DFT results

Within DFT (PBEsol), CsCl-type TiCo (biaxially strained by +1% in the (110) plane) is found to have a net spin moment of 0.40 Bohr magnetons per atom.
Within r²SCAN+rVV10, W4Se5Te3 (space group P3m1, no. 156) (+2% [1-100] uniaxial strain) is found to have a cell volume per atom of 22.7 Å³ per atom.
chalcopyrite ZnGeAs2 was studied in rVV10 (remark: doubtful: the gap is so narrow that the bands may be crossed or inverted), where its calculated Eg equals 0.06 eV. In experiments on it, the band gap is 1.15 eV (chalcopyrite, 300 K).
Within DFT-LDA, Mn2CoGe (space group F-43m, no. 216) (biaxially strained by -3% in the (001) plane) is found to have a net spin moment of 0.74 Bohr magnetons per atom. When unstrained Mn2CoGe (F-43m) is measured, the saturation moment per atom is 0.7475 μB (polycrystal, 5 K, SQUID).
Al2B3N5 (space group I-4m2, no. 119) (under 2.5 GPa pressure) was studied in PET-OMat-S (machine-learned potential), where its cell volume per atom equals 7.6 Å³ per atom.
ZrTiSi (space group I4/mmm, no. 139) (biaxially strained by +1.2% in the (001) plane) was studied in PET-OMat-S (machine-learned potential) (remark: without LO-TO splitting), where its highest phonon wavenumber at q = 0 (without LO–TO splitting) equals 326 1/cm.
Within PET-OMat-S (machine-learned potential), Pb3O4 (space group Pbam) (+1.5% uniaxial strain along [010]) is found to have a cell volume per atom of 18.0 Å³ per atom. Experimentally, unstrained Pb3O4 (P42/mbc) has a volume of 18.20 Å³/atom (293 K, diffraction).
Cu2CdSnTe4 (space group I-42m, no. 121) (-0.8% [001] uniaxial strain) was studied in MACE-MPA-0 (machine-learned potential) (remark: without LO-TO splitting), where its highest phonon wavenumber at q = 0 (without LO–TO splitting) equals 173 1/cm. When unstrained Cu2CdSnTe4 (I-42m) is measured, the highest zone-centre phonon is 196 cm⁻¹ (powder, Raman).
NaCu2 (space group Fd-3m, no. 227) was studied in DFT (PBEsol), where its min. optical phonon freq. at Γ (imag. as negative) equals 128.0 1/cm, its electron-phonon coupling parameter equals 0.160 and its electronic mean free path ℓ at 300 K equals 25.14 nm.
Within WC, h-TiAl2 is found to have a calculated Eg of 0.00 eV.
Within DFT (PBEsol), Ti3WC2As2 (space group P3m1, no. 156) is found to have a Voigt–Reuss–Hill shear modulus of 136.7 GPa, an aggregate Young's modulus Y (VRH) of 335.5 GPa, a c11 of 347.9 GPa, a c12 of 113.3 GPa, a c13 of 141.5 GPa and a c33 of 357.4 GPa.
LiBSe2 (space group I-42d, no. 122) (under 3 GPa pressure) was studied in r²SCAN0, where its calculated direct gap Eg,dir equals 3.528 eV.
Within DFT (r2SCAN), CaO2 (space group Pna21, no. 33) is found to have a calculated Eg of 4.21 eV.
Within MS0, NaAgS (space group P-6m2) is found to have a cell volume per atom of 21.2 Å³ per atom.
WC-type MoP (biaxially strained by -2% in the (11-20) plane) was studied in BLYP, where its density of states within about 0.2 eV of the Fermi energy equals 0.474 states/eV per atom, its Fermi-surface average of vF equals 5.257 10⁵ m/s, its direction-averaged ωp equals 5.109 eV, its product of resistivity and electron mean free path, averaged over directions equals 11.30 10⁻¹⁶ Ω m², its strain energy per atom equals 15.91 meV/atom and its mean biaxial stress (tension positive) equals -8.329 GPa.
Within DFT (PBEsol), CaCdAsH (space group P63mc, no. 186) is found to have a Debye temperature derived from elastic moduli of 321.5 K.